Calculations on substitutional tungsten on the niobium site in Li2TaNbO6 [R3] (1 in 4) with RPBE yield a total magnetization of the cell of 1 Bohr magnetons and a maximum spin magnetic moment on a single atom of 0.620 Bohr magnetons. With PBE, we obtain for a sheet of CdNiO2 a unit-cell edge length a of 2.978 Å, a mean nearest-neighbour distance of 2.106 Å, a z_max − z_min of the atomic positions of 0.000 Å, an average distance from Ni to its 4 nearest neighbors of 2.106 Å and an average distance from Cd to its 4 nearest neighbors of 2.106 Å. Calculations on Ga7PAs5Sb [Cm] with HSE06 yield a calculated maximum bandgap in the neighbourhood of the Fermi energy of 0.535 eV and a calculated energy separation between the highest filled and lowest empty states of 0.535 eV. With PBE0, we obtain for Sc2AsPO8 [I-4m2] (remark: doubtful: it includes the strain energy of another functional's geometry) a formation energy referenced to the I41/amd phases of ScPO4 and ScAsO4 of 5.244 meV per atom. Calculations on a neutral Ta vacancy in TaNbO5 [Pmc21] (28-atom cell) with RPBE yield a total magnetization of the cell of 4.995 Bohr magnetons and a maximum spin magnetic moment on a single atom of 1.154 Bohr magnetons. Calculations on CdZnSnO4 [Pmc2_1] with PBE+D3(BJ) (remark: doubtful: it relaxed to a cell whose proportions differ from the given one's by over 8%) yield an atomic volume of 12.2 Å3/atom. With r²SCAN, we obtain for the (11-20) surface of Si2GeSn [P3m1] (4.1 Å film, hydrogen-capped) an ionisation energy of 5.59 eV. Calculations on ZrTi3SO7 [Cm] with PBEsol (remark: doubtful: the cell and its end members may not have kept one structure) yield a formation energy referenced to the Cm phases of ZrTi3O8 and ZrTi3S8 of 105.6 meV per atom. With MACE-MPA-0 (machine-learned potential), we obtain for a neutral aluminum vacancy (site 4 of 8) in Al8P7As [R3m] (48-atom cell, from the pure elements) a defect formation energy of 3.99 eV. With rVV10, we obtain for neutral antisite tungsten on the sulfur sublattice in NbWSSe3 [Pmm2] (24-atom cell) (remark: doubtful: the cells may differ in a second way, such as a distortion that only some of them made, so their differences needn't come from the stated change) a density of states within about 0.4 eV of the Fermi energy of 0.403 states/eV per atom. Calculations on a HfTiN(010) slab [Cmmm] (11.2 Å film) with PBEsol yield a density of states within about 0.2 eV of the Fermi energy of 0.831 states/eV per atom. Calculations on Mg2ZnCd3O6 [Cm] with PBEsol yield a compression modulus of 112 GPa. With SevenNet-l3i5 (machine-learned potential), we obtain for TaV3P4 [Cm] an atomic volume of 14.3 Å3/atom. With PBE, we obtain for the (100) surface of Sr2ZrTiO6 [I4/m] (5.6 Å film) an ionisation energy of 5.39 eV. In experiments on Ga2AlN3 (alloy, P63mc), the band gap is 4.09 eV (film, photoluminescence peak). Calculations on substitutional lead on the aluminum site in Ga2AlN3 [Cmc2_1] (1 in 4) with PBE+D3(BJ) yield a calculated maximum bandgap in the neighbourhood of the Fermi energy of 1.487 eV and a calculated energy separation between the highest filled and lowest empty states of 0.000 eV. With PBEsol, we obtain for Au2Ag [Immm] a ΔEf of -0.05 eV atom⁻¹. As measured, bulk SnS2 (berndtite, P-3m1) has a band gap of 2.1 eV. With PBE, we obtain for a SnS2(001) slab [Fd-3m] (10.5 Å film) a calculated energy gap of 0.90 eV. Calculations on a wurtzite InN(10-10) slab (9.2 Å film) with r²SCAN yield a mean nearest-neighbour distance of 2.099 Å, a slab thickness d between the centres of the outermost atoms of 7.177 Å and a shortest interatomic distance d_min of 2.045 Å. With PBEsol, we obtain for the (110) surface of Ru2GaAl [P4/mmm] (8.4 Å film) a density of states within about 0.2 eV of the Fermi energy of 0.981 states/eV per atom. Calculations on neutral antisite tungsten on the tantalum sublattice in TaWTiN3 [P3] (36-atom cell) with PBEsol yield a density of states within about 0.4 eV of the Fermi energy of 0.193 states/eV per atom. With PET-OMat-S (machine-learned potential), we obtain for a MnNiTe2(11-20) slab [R-3m] (7.6 Å film) a surface energy γ of 0.43 J m-2. With PBEsol, we obtain for CoNiAl2 [P4/mmm] a theoretical density of 6.180 g/cm3, a mean nearest-neighbour distance of 2.465 Å, an average distance from Co to its 8 nearest neighbors of 2.465 Å and an average distance from Ni to its 8 nearest neighbors of 2.465 Å. With AM05, we obtain for a NbMo(100) slab [Cmmm] (6.4 Å film) (remark: doubtful: it includes the strain energy of another functional's geometry) a surface energy γ of 3.60 J m-2. With revPBE+D3, we obtain for a neutral oxygen vacancy (site 2 of 3) in θ-Al2O3 (30-atom cell, Al-rich) (remark: doubtful: it includes the strain energy of another functional's geometry) a defect formation energy of 1.30 eV. With LDA, we obtain for a SnGe2(11-20) slab [P-3m1] (8.6 Å film, hydrogen-capped) (remark: doubtful: it includes the strain energy of another functional's geometry) an E_surf with the bulk solid and H2 molecules as reference states of 0.208 J m-2. Measurements on ZnS (phase not stated) find an ionisation energy of 7.5 eV (photothreshold). With PBE, we obtain for a wurtzite ZnS(11-20) slab (5.8 Å film) an ionisation energy of 6.24 eV. With PBEsol+D3(BJ), we obtain for PbSiC2 [R3m] a calculated lowest direct bandgap of 0.708 eV. Calculations on a BiSb(11-20) slab [R3m] (6.7 Å film) with PBEsol yield an electron affinity χ of 4.34 eV. In the lab, bulk GeO2 (rutile, P42/mnm) shows a band gap of 4.68 eV (10 K, optical absorption). With RPBE, we obtain for a GeO2(001) slab [I4_1/amd] (9.1 Å film) a calculated energy gap of 0.00 eV. Calculations on a η-MgZn2(10-10) slab (13.4 Å film) with SevenNet-0 (machine-learned potential) yield a surface energy γ of 0.65 J m-2. Measurements on Al (Fm-3m) find a mean surface energy of 0.98 J/m². Calculations on a fcc Al(111) slab (9.2 Å film) with WC (remark: doubtful: it includes the strain energy of another functional's geometry) yield a surface energy γ of 0.94 J m-2. With r²SCAN, we obtain for substitutional mercury on the indium site in In2MnFeO6 [P-6m2] (1 in 6) (remark: not the ground state) a density of states within about 0.4 eV of the Fermi energy of 0.139 states/eV per atom, a spin polarisation near the Fermi level of 62.41 %, a total magnetization of the cell of 25.99 Bohr magnetons and a maximum spin magnetic moment on a single atom of 3.719 Bohr magnetons.